Ca3Si2O7 (Ima2): calculated and measured properties

Density
- calculated, r²SCAN: 3 g/cm³
- measured: 2.992 g/cm³ (kilchoanite)
- measured: 2.99 g/cm³ (kilchoanite, measured specific gravity)
- measured: 3.002 g/cm³ (kilchoanite, from X-ray cell)
- measured: 3.003 g/cm³ (kilchoanite, X-ray density)

Volume
- calculated, r²SCAN: 13.31 Å³/atom
- measured: 13.35 Å³/atom (diffraction)